Computed values

Task: estimate the PBE+D3(BJ) result for Mo2Se3Te (space group P3m1) (P3m1 order with 6% unlike pairs).
Answer: atomic volume 20.8 Å³ per atom

Task: estimate the GFN1-xTB (tight binding) result for Co$_3$PdSi$_4$ (space group R3, rhombohedral).
Answer: bulk modulus K 163 GPa

Q: What does PET-OMat-S+D3(BJ) (machine-learned potential) give for Al5PAs4 (space group Cm)?
A: The Θ$_D$ (elastic) is 401.1 K.

Task: estimate the PBE result for Hf$_2$Zr$_3$MoN$_6$ (space group Cm, monoclinic).
Answer: E$_{form}$ -1.45 eV per atom

Q: What does r2SCAN give for BaSnS2 (space group R-3m) (remark: doubtful)?
A: The orientationally averaged effective hole mass (harmonic average) is 0.576 mₑ.

Q: What does PBEsol give for TaVS$_5$ (space group Pm, monoclinic) (pressure: 1 GPa) (remark: doubtful)?
A: The maximum local spin moment is 0.000 μB.

Q: What does PBE give for TiVO$_4$ (space group Pmc2$_1$, orthorhombic) (+1% isotropic strain within the (001) plane)?
A: The atomic volume is 16.7 Å³ per atom.

Task: estimate the SevenNet-0 (machine-learned potential) result for Li$_2$TaNbO$_6$ (space group R-3, rhombohedral) (remark: without LO-TO splitting).
Answer: highest phonon wavenumber at q = 0 (without LO–TO splitting) 859 1/cm

Task: estimate the PBEsol result for a nanosheet of MoNbS$_4$ (using the MoVS$_4$ cell parameters).
Answer: N(E) within ~0.2 eV of E$_F$ 0.613 states/eV per atom

Q: What does r2SCAN+D4 give for GaAlNSb (space group R3m, rhombohedral) (pressure: 2 GPa)?
A: The calculated energy band gap is 0.00 eV.

Q: What does PBE0@PBE give for a sheet of SnPtS4?
A: The ionization potential is 7.11 eV.

Q: What does r2SCAN give for wurtzite AlP?
A: The calculated energy band gap is 2.29 eV.
In the lab, AlP (zincblende, F-43m) shows a band gap of 2.45 eV (298 K, indirect).

Task: estimate the PBEsol result for LiAlTe$_2$ (space group R3m, rhombohedral).
Answer: atomic volume 29.3 Å³ per atom

Q: What does rigid-ion Morse (force field) give for Mg$_2$ZrGeO$_6$ (space group R3, rhombohedral)?
A: The lowest Γ-point phonon frequency excluding acoustic modes (imaginary reported as negative) is 198.4 1/cm.

Q: What does MACE-MPA-0 (machine-learned potential) give for WRuSi (space group F-43m)?
A: The G$_H$ is 78.80 GPa, the E$_{VRH}$ is 215.3 GPa, the elastic stiffness coefficient c$_{11}$ is 353.8 GPa, the elastic stiffness coefficient c$_{12}$ is 225.9 GPa, the elastic stiffness coefficient c$_{44}$ is 90.57 GPa and the polycrystalline Poisson's ratio ν (Hill average) is 0.366.

Q: What does PET-OMat-S (machine-learned potential) give for MgAlPO5 (space group P21/c) (+2.25% shear strain between [010] and [001])?
A: The lowest Γ-point phonon frequency excluding acoustic modes (imaginary reported as negative) is 81.76 1/cm.

Q: What does PBEsol give for In4P3Sb (space group R3m)?
A: The lowest Γ-point phonon frequency excluding acoustic modes (imaginary reported as negative) is 29.91 1/cm.

Q: What does r2SCAN give for Mg$_4$Te$_3$S (space group Cm, monoclinic)?
A: The mean distance d$_{avg}$ of the 4 nearest atoms from the Mg site is 2.714 Å.

Q: What does r2SCAN give for ZnGaAlO$_4$ (space group Imma, orthorhombic)?
A: The E$_{form}$ is -2.45 eV per atom.

Task: estimate the PBEsol result for NiFe (space group P-6m2) (+4.5% shear strain between [1-100] and [0001]).
Answer: total magnetic moment per atom 1.54 Bohr magnetons per atom
In experiments on unstrained NiFe (alloy, Fm-3m), the saturation moment per atom is 1.64 μB (magnetic induction).

Task: estimate the HSE06 result for diamond cubic Si (space group Fd-3m) (at 3 GPa).
Answer: calculated energy band gap 1.24 eV
Experimentally, Si (diamond structure, Fd-3m) at ambient pressure has a band gap of 1.12 eV.

Q: What does LDA give for InGaPAs (space group I2$_1$2$_1$2$_1$, orthorhombic) (remark: doubtful: the gap is so narrow that the bands may be inverted)?
A: The orientationally averaged effective hole mass (harmonic average) is 0.058 mₑ.

Q: What does PET-OMat-S+D3(BJ) (machine-learned potential) give for In3GaS4 (space group P3m1)?
A: The atomic volume is 24.9 Å³ per atom.

Task: estimate the PBEsol result for CoSi (space group Pmmn).
Answer: volumetric mass density 6.638 g/cc, avg. NN distance r$_{NN}$ 2.322 Å, lattice parameter along the a axis 2.708 Å, lattice parameter b 3.390 Å, unit cell dimension c 4.742 Å and mean distance d$_{avg}$ of the 10 nearest atoms from the Co site 2.472 Å
Experiment gives CoSi (FeSi type, P213) a density of 6.592 g/cm³ (X-ray).

Q: What does PBE give for PbGeZrTiO6 (space group Pmm2) (on the lattice of SnPbZrTiO6)?
A: The orientationally averaged effective hole mass (harmonic average) is 0.716 mₑ.

Task: estimate the PBEsol result for ScTaSbP (space group P-6m2) (P-6m2 order with 30% unlike pairs).
Answer: atomic volume 19.2 Å³ per atom

Q: What does PBEsol give for Pb2HfTiO6 (space group Pmm2)?
A: The lattice parameter along the a axis is 4.013 Å, the lattice parameter b is 7.930 Å, the unit cell dimension c is 4.213 Å, the volumetric mass density is 9.124 g/cc and the avg. NN distance r$_{NN}$ is 2.036 Å.

Task: estimate the PBE result for AlIn$_2$Ga$_3$N$_6$ (space group Cm, monoclinic) (+1.5% strain applied along the [100] axis).
Answer: orientationally averaged effective hole mass (harmonic average) 0.327 mₑ, strain energy 1.918 meV atom⁻¹ and tension-positive uniaxial stress 3.277 GPa

Q: What does PET-MAD-S 1.6 (machine-learned potential) give for HfZrN$_2$ (space group P4mm, tetragonal)?
A: The atomic volume is 11.9 Å³ per atom.

Task: estimate the MACE-MPA-0 (machine-learned potential) result for ThAu (space group Cmcm).
Answer: atomic volume 26.4 Å³ per atom

Task: estimate the LDA result for NaYAsBr (space group R3m, rhombohedral) (+1% isotropic strain within the (0001) plane) (remark: without LO-TO splitting).
Answer: highest phonon wavenumber at q = 0 (without LO–TO splitting) 206 1/cm

Task: estimate the vdW-DF-cx result for PtCu$_3$Sn$_4$ (space group P2/m, monoclinic).
Answer: N(E) within ~0.2 eV of E$_F$ 0.360 states/eV per atom